Simulation summary

Compound & Space group & Case & experiment & Theory & Remark & VBM depth below vacuum [eV] \\
\hline
Mg2PBr & R3m & (11-20) surface, 16.9 Å film & - & SCAN & - & 5.27 \\
monoclinic ordered Cd₀.₅Hg₀.₅Br₂ & C2/m, no. 12 & 2D sheet, 2 monolayers & - & PBE+D3(BJ) & - & 6.94 \\
3C-SiC & F-43m, no. 216 & (110)-oriented surface, 10.9 Å film with H-terminated surfaces & - & RPBE+D3 & - & 5.01 \\
monoclinic Sn₇S₂Se₅ & C2/m, no. 12 & (110)-oriented surface, 8.1-Å-thick slab & - & r2SCAN & - & 4.88 \\
beta-Si₃N₄ & - & (0001)-oriented surface, 7.3-Å-thick slab & - & PBEsol & - & 5.81 \\
In2AlSb3 & P3m1 & (11-20) surface, 6.7 Å film & - & HSEsol & - & 5.14 \\
rhombohedral ordered Sn₀.₅Ge₀.₅Se₀.₅Te₀.₅ & R3m, no. 160 & (11-20)-oriented surface, 8.4-Å-thick slab & - & LDA & - & 4.84 \\
zinc-blende HgSe & - & (110)-oriented surface, 8.7-Å-thick slab & HgSe (F-43m): ionisation energy 5.8 eV (photoelectric threshold) & r2SCAN & - & 5.54 \\
matlockite-type BaFCl & P4/nmm, no. 129 & (100)-oriented surface, 4.3-Å-thick slab & - & r2SCAN & - & 7.50 \\
monoclinic GeSiN₂O & Cm, no. 8 & (010)-oriented surface, 4.5-Å-thick slab & - & HSE06 & - & 7.11 \\
rhombohedral InTe & R3m, no. 160 & 2D sheet, number of layers: 1 & - & PBE0@PBE & - & 6.16 \\
SnSiO4 & Pmn21 & (100) surface, 6.0 Å film & - & PBE+D3(BJ) & doubtful: the cells may differ in a second way, such as a distortion that only some of them made, so their differences needn't come from the stated change & 7.49 \\
InBr₃ & - & 2D sheet & - & PBE+D3 & - & 7.18 \\
tetragonal In₂CdSe₄ & I-42m, no. 121 & (101)-oriented surface, 15.5-Å-thick slab & - & PBE & - & 5.54 \\
CrBr3 & R-3 & sheet, 2 layers & - & LDA & - & 6.37 \\
BiSbSe2Te & R3m & sheet, 1 layer & - & optB86b-vdW & - & 5.73 \\
MgTe & Fm-3m & (110) surface, 12.5 Å film & - & r2SCAN & - & 4.98 \\
orthorhombic ordered GeS₀.₅Se₀.₅ & Pmc2₁, no. 26 & 2D sheet, number of layers: 1 & GeS0.5Se0.5 (alloy, Pnma): ionisation energy 5.6 eV (XPS) & LDA & - & 4.87 \\
sphalerite ZnSe & - & (110)-oriented surface, 8.0-Å-thick slab & ionisation energy 6.82 eV ((110) face) & PBE & - & 5.89 \\
trigonal ordered Cd₀.₅Zn₀.₅S₀.₅Se₀.₅ & P3m1, no. 156 & (11-20)-oriented surface, 6.2-Å-thick slab & - & PBE & - & 5.98 \\
trigonal ordered InP₀.₅Sb₀.₅ & P3m1, no. 156 & (11-20)-oriented surface, 8.7-Å-thick slab & - & PBEsol & - & 4.97 \\
rhombohedral ordered PbSe₀.₂Te₀.₈ & R-3m, no. 166 & (11-20)-oriented surface, 9.0-Å-thick slab & - & PBEsol & - & 4.76 \\
orthorhombic RuSeTe & Pmn2₁, no. 31 & (100)-oriented surface, 9.8-Å-thick slab & - & HSE06 & doubtful: the step to a band edge, which was taken from another method's bands, may not hold here & 5.45 \\
cotunnite-type CaH2 & Pnma & (010) surface, 7.1 Å film & - & r2SCAN & - & 4.78 \\
trigonal TiPBr & P3m1, no. 156 & 2D sheet, 3 monolayers & - & r2SCAN+D3(BJ)-ATM & doubtful & 4.57 \\
La4S5O & Cm & (010) surface, 4.3 Å film & - & PBE & - & 5.17 \\
monoclinic ordered In₀.₅Ga₀.₅Se & Pm, no. 6 & 2D sheet, 2 monolayers & - & rVV10 & - & 5.66 \\
monoclinic ZnCd₂STe₂ & Cm, no. 8 & (010)-oriented surface, 6.6-Å-thick slab & - & LDA & - & 5.73 \\
cubic ZnTe & F-43m, no. 216 & (110)-oriented surface, 4.4-Å-thick slab & ionisation energy 5.76 eV ((110) face) & PBE & - & 5.40 \\
GaAl5N6 & P31m & (10-10) surface, 4.7 Å film & - & PBE & - & 5.40 \\
VNbO4 & I41md & (110) surface, 4.7 Å film & - & WC & - & 5.04 \\
tetragonal Al₃P₂As & I-4m2, no. 119 & (100)-oriented surface, 5.9-Å-thick slab & - & HSE06@PBE & - & 5.92 \\